{"formula": "stannite CuZn2GaSe4", "sg": "I-42m", "xc": "mBJ", "theoretical widest DOS gap near the Fermi level EF [eV]": 1.633, "theoretical energy gap between occupied and unoccupied states [eV]": 1.633}
{"formula": "monoclinic Al4GeO8", "sg": "C2/m, no. 12", "case": "neutral Al vacancy (4-fold site), supercell of 26 atoms", "xc": "LDA", "theoretical widest DOS gap near the Fermi level EF [eV]": 3.672, "theoretical energy gap between occupied and unoccupied states [eV]": 0.000}
{"formula": "K2PdC2", "sg": "P-3m1", "xc": "PBE0@PBE", "theoretical widest DOS gap near the Fermi level EF [eV]": 3.135, "theoretical energy gap between occupied and unoccupied states [eV]": 3.135, "experimental value": "optical gap 2.55 eV (at the absorption edge's inflection point, at an unstated temperature, by diffuse reflectance, on a powder)"}
{"formula": "AlAs", "xc": "HSE06@PBE", "theoretical widest DOS gap near the Fermi level EF [eV]": 2.092, "theoretical energy gap between occupied and unoccupied states [eV]": 2.092, "experimental value": "band gap 2.23 eV (zincblende, 0 K)"}
{"formula": "ordered GaSe0.5S0.5", "case": "neutral antisite Se on the Ga sublattice (next to 1 Ga, 1 S and 2 Se) in a sheet, supercell of 36 atoms", "xc": "HSE06@PBE", "theoretical widest DOS gap near the Fermi level EF [eV]": 0.997, "theoretical energy gap between occupied and unoccupied states [eV]": 0.777, "total spin magnetic moment of the cell [μ_B]": 1, "maximum local spin moment [μ_B]": 0.229}
{"formula": "monoclinic NaLiTaNbO6", "sg": "C2, no. 5", "xc": "HSE06@PBE", "theoretical widest DOS gap near the Fermi level EF [eV]": 5.845, "theoretical energy gap between occupied and unoccupied states [eV]": 5.845}
{"formula": "rhombohedral PbMgSe2", "sg": "R-3m, no. 166", "case": "Ag dopant on a Mg site, site fraction 1/7", "xc": "r2SCAN", "theoretical widest DOS gap near the Fermi level EF [eV]": 1.193, "theoretical energy gap between occupied and unoccupied states [eV]": 0.000}
{"formula": "rocksalt RbF", "xc": "HSE06+D3(BJ)", "theoretical widest DOS gap near the Fermi level EF [eV]": 7.431, "theoretical energy gap between occupied and unoccupied states [eV]": 7.431, "experimental value": "band gap 10.5 eV (rocksalt, 80 K, direct, Γ15(3/2)-Γ1 interband threshold, optical absorption)"}
{"formula": "orthorhombic Sb2SSeI2", "sg": "Pmn21, no. 31", "case": "neutral Sb vacancy (5-fold site), supercell of 24 atoms", "xc": "HSE06@PBE", "theoretical widest DOS gap near the Fermi level EF [eV]": 0.893, "theoretical energy gap between occupied and unoccupied states [eV]": 0.400, "total spin magnetic moment of the cell [μ_B]": 1, "maximum local spin moment [μ_B]": 0.124}
{"formula": "zincblende ZnS", "sg": "F-43m, no. 216", "xc": "r2SCAN+rVV10", "theoretical widest DOS gap near the Fermi level EF [eV]": 2.674, "theoretical energy gap between occupied and unoccupied states [eV]": 2.674, "experimental value": "band gap 3.6 eV (sphalerite, at Γ)"}
{"formula": "GaSe", "case": "neutral Se vacancy in a sheet, supercell of 36 atoms", "xc": "WC", "theoretical widest DOS gap near the Fermi level EF [eV]": 0.921, "theoretical energy gap between occupied and unoccupied states [eV]": 0.921}
{"formula": "Sb2S3", "case": "I substituting for S (6-fold site) in a sheet, under -0.5% of biaxial strain in its plane, 8.33% I", "xc": "PBEsol", "theoretical widest DOS gap near the Fermi level EF [eV]": 0.771, "theoretical energy gap between occupied and unoccupied states [eV]": 0.000}
{"formula": "triclinic Bi2V2O7Cl", "sg": "P1, no. 1", "case": "near configuration", "xc": "PBE0", "remark": "doubtful", "theoretical widest DOS gap near the Fermi level EF [eV]": 3.022}
{"formula": "rhombohedral ordered Mg0.5Zn0.5O", "sg": "R-3m, no. 166", "case": "(0001) biaxial strain ε = +2.4% (a {111} plane of the underlying cubic structure)", "xc": "PBE+D3(BJ)", "theoretical widest DOS gap near the Fermi level EF [eV]": 2.428, "theoretical energy gap between occupied and unoccupied states [eV]": 2.428, "experimental value": "Mg0.5Zn0.5O (alloy, P63mc): band gap 4.5 eV (film)"}
{"formula": "HfTiO4", "sg": "Pmc21", "case": "Zr substituting for Hf, 1 in 4", "xc": "HSE06", "theoretical widest DOS gap near the Fermi level EF [eV]": 4.331, "theoretical energy gap between occupied and unoccupied states [eV]": 4.331, "experimental value": "HfTiO4 (orthorhombic, Pbcn): optical gap 3.42 eV (film, annealed, indirect allowed transition, XPS Hf:Ti 0.38:0.62, optical absorption)"}
{"formula": "tetragonal Al3As2Sb", "sg": "I-4m2, no. 119", "case": "neutral As vacancy, supercell of 54 atoms", "xc": "PBE", "theoretical widest DOS gap near the Fermi level EF [eV]": 0.255, "theoretical energy gap between occupied and unoccupied states [eV]": 0.000}
{"formula": "Na3CuO2", "sg": "C2/c", "case": "Ca substituting for Na (4-fold site), 1 in 12", "xc": "mBJ", "theoretical widest DOS gap near the Fermi level EF [eV]": 1.636, "theoretical energy gap between occupied and unoccupied states [eV]": 0.000}
{"formula": "ScAlN2", "sg": "P3m1", "xc": "PW91", "theoretical widest DOS gap near the Fermi level EF [eV]": 3.176, "theoretical energy gap between occupied and unoccupied states [eV]": 3.176}
{"formula": "Mg2SnSiN4", "sg": "I-4", "case": "O substituting for N, 1 in 16", "xc": "LDA", "theoretical widest DOS gap near the Fermi level EF [eV]": 1.698, "theoretical energy gap between occupied and unoccupied states [eV]": 0.000}
{"formula": "orthorhombic LaTaO4", "case": "neutral O vacancy (site 2 of 4), supercell of 24 atoms", "xc": "PBEsol", "theoretical widest DOS gap near the Fermi level EF [eV]": 2.738, "theoretical energy gap between occupied and unoccupied states [eV]": 0.299}
{"formula": "orthorhombic InGaZnO4", "sg": "Imma, no. 74", "xc": "r2SCAN", "theoretical widest DOS gap near the Fermi level EF [eV]": 2.292, "theoretical energy gap between occupied and unoccupied states [eV]": 2.292, "experimental value": "InGaZnO4 (R-3m): band gap 3.5 eV (single crystal)"}
{"formula": "rhombohedral TlBiS2", "sg": "R-3m, no. 166", "case": "neutral Tl vacancy, supercell of 28 atoms", "xc": "WC", "theoretical widest DOS gap near the Fermi level EF [eV]": 0.423, "theoretical energy gap between occupied and unoccupied states [eV]": 0.000, "experimental value": "undoped TlBiS2 (R-3m): band gap 0.4 eV"}
{"formula": "orthorhombic SrHfO3", "sg": "Imma, no. 74", "xc": "HSE06@PBE", "theoretical widest DOS gap near the Fermi level EF [eV]": 5.772, "theoretical energy gap between occupied and unoccupied states [eV]": 5.772, "experimental value": "SrHfO3 (cubic perovskite, Pm-3m): band gap 6.1 eV"}
{"formula": "monoclinic W3S4Se2", "sg": "Cm, no. 8", "xc": "r2SCAN0", "theoretical widest DOS gap near the Fermi level EF [eV]": 2.313, "theoretical energy gap between occupied and unoccupied states [eV]": 2.313}